DFT results

1. BaSn2P2 (space group R-3m), temperature: 300, mass of: P, mass: 75.0: Boltzmann equation in r2SCAN+rVV10, with P's mass set to 75 average phonon linewidth-to-frequency ratio at 300 K from the r2SCAN Boltzmann transport equation with the mass of one element modified 1.35 %, coherence fraction κC/(κP + κC) at 300 K from r2SCAN BTE calculations with one element's mass modified 3.16 %, four-phonon scattering fraction for heat-carrying modes at 300 K from the Boltzmann transport equation with r2SCAN and an altered atomic mass for one element 6.0 %, Λ50 at 300 K (phonon BTE, r2SCAN, mass of one element changed) 21.3 nm
2. ordered Hf0.75Zr0.25O2 (space group I-42m): DFT-HSE06 computed Eg 6.15 eV
3. Fe6CoSi (space group P4/mmm): DFT-r2SCAN formation energy from the elements -0.15 eV/atom
4. ordered CdTe0.2S0.8 (space group I-4), temperature: 600, bands: hse06, carriers: electrons, doping: 19: r2SCAN's bands fitted to HSE06's (with spin-orbit coupling) band gap used in the calculation (HSE06 with spin-orbit coupling) 1.79 eV
5. Ag4GeTe4 (space group Cmcm): DFT-r2SCAN theoretical density 6.46 g/cc, energy relative to competing phases 46 meV/atom, cohesive energy of the solid 2.77 eV/atom, total DOS at the Fermi energy 0.04 per eV per atom
6. Th3N4 (space group R-3m): DD-RSH-CAM with spin-orbit coupling computed Eg 2.40 eV [measured: band gap 1.7 eV]
7. BiGaTeO6 (space group P312): PBE0 computed lowest direct bandgap 4.54 eV, bandgap calculated with spin–orbit coupling (SOC) 3.72 eV, theoretical density 7.24 g/cc, energy relative to competing phases -32 meV/atom [measured: band gap 3.49 eV (298 K, UV-vis diffuse reflectance)]
8. AgCd2AlTe4 (space group I-4), carriers: electrons: a model fitted to full electron-phonon transport (PBEsol, on bands fitted to HSE06's, with spin-orbit coupling) highest direction-averaged electron power factor (PF), modelled by a fit to full matrix elements 9.2 μW/(cm K²)
9. Zn4OS3 (space group P-43m): a model fitted to full electron-phonon transport (PBEsol, on bands fitted to HSE06's) highest direction-averaged electron power factor (PF), modelled by a fit to full matrix elements 4.4 μW/(cm K²)
10. MgZnSi2P4 (space group I-4): DFT-r2SCAN optical dielectric constant calculated with r2SCAN 8.62
11. Fe5Al4Si (space group P4/mmm): r2SCAN, from the optical spectrum ħω_p (Drude) 3.07 eV
12. SiTeS (space group C2/m): DFT-r2SCAN theoretical density 3.17 g/cc, energy relative to competing phases 30 meV/atom, cohesive energy of the solid 3.70 eV/atom
13. Ag2S3 (space group Fdd2): r2SCAN+rVV10 computed lowest direct bandgap 1.01 eV
14. BaPd2Sn (space group Pmmn): r2SCAN, for the best-conducting or the mean polarisation (remark: above a zero of ε1 at 3.18 eV that is too damped to count) lowest plasmon energy ħω_p (highest-conductivity or averaged polarization) 9.35 eV
15. ordered Hg0.25Zn0.75Se (space group P-43m): r2SCAN+rVV10 bulk modulus 64 GPa
16. WO3 (space group P21/c): a fit to the RPA's screening (on r2SCAN's bands) inverse screening length 1.33 Å⁻¹
17. Ca2ZnAsN (space group P2_1/m): HSE06+D3 volume 18.6 Å³ per atom
18. ReNi2 (110) (space group Immm), NSP calculation: DFT-r2SCAN specific surface energy 2.55 J m-2
19. Mg6Cu16Si7 (space group Fm-3m): DFT-r2SCAN volume 13.4 Å³ per atom [measured: volume 13.63 Å³/atom (diffraction)]
20. FeTi2O5 (space group Cmcm): DFT-HSE06 computed lowest direct bandgap 1.82 eV
21. rock-salt BaO (space group Fm-3m): PBE0 ε_inf 3.66, frequency of the softest optical mode at the Brillouin-zone center 100 cm⁻¹, wavenumber of the highest vibrational mode at the Brillouin zone center with TO–LO splitting 410 cm⁻¹ [measured: electronic permittivity 4 (square of refractive index)]
22. Ta2N (space group P-3m1): Ziman's formula (on r2SCAN's electron-phonon coupling, with PBEsol's spin-orbit correction) temperature coefficient of the phonon-limited resistivity at 300 K 0.391 % per K
23. ordered ZnTe0.25Se0.75 (space group R3m): DFT-r2SCAN magnetic moment per atom 0.00 Bohr magnetons per atom
24. In4Te3 (space group Pnnm): G0W0 from r2SCAN, with spin-orbit coupling where it matters, averaged at 300 K, over all directions mean effective mass of conduction electrons from one-shot GW 0.171 mₑ
25. LaNbO3(TeO3) (space group P-1): DFT-HSE06 static dielectric constant κ 16.5
26. orthorhombic InS: AMSET without the carriers' screening of phonons (r2SCAN's bands fitted to HSE06's, with spin-orbit coupling) AMSET electron drift mobility at T = 600 K 41 cm²/(V s), maximum n-type power factor at 600 K (AMSET) 7.0 μW/(cm K²), Seebeck coefficient calculated with AMSET at 600 K and an electron concentration of 10¹⁹ cm⁻³ -289 uV/K, maximum n-type thermoelectric figure of merit at 600 K for an assumed κL 0.33, AMSET electron mobility along the second-best axis at 600 K 28 cm²/(V s), Fröhlich scattering rate for electrons in the pristine material at 600 K 126.2 per ps
27. AgCuHgGeSe4 (space group I-4): r2SCAN+rVV10 magnetic moment per atom 0.00 Bohr magnetons per atom
28. CsMgH3 (space group R-3m): r2SCAN with independent particles and HSE06's gap, at 589 nm birefringence at 589 nm (if below the direct band gap) 0.003, index of refraction at λ = 589 nm (if hν is below the direct bandgap) 1.86
29. Ag6Cd (space group R-3), (70-71) surface: DFT-r2SCAN work function 4.23 eV
30. dolomite-type BaTi(BO3)2 (space group R-3): r2SCAN with the gap of HSE06, with independent particles extinction coefficient k of the film at 193 nm 0.80, real part of the film's complex refractive index at 193 nm 1.67
31. β-HfMo2O8 (space group C2/c): r2SCANh (remark: without LO-TO splitting) highest Γ-point phonon frequency 1052 cm⁻¹
32. Y2ZrO5 (space group C2/m): DFT-r2SCAN theoretical density 5.28 g/cc, energy relative to competing phases 74 meV/atom, cohesive energy of the solid 7.29 eV/atom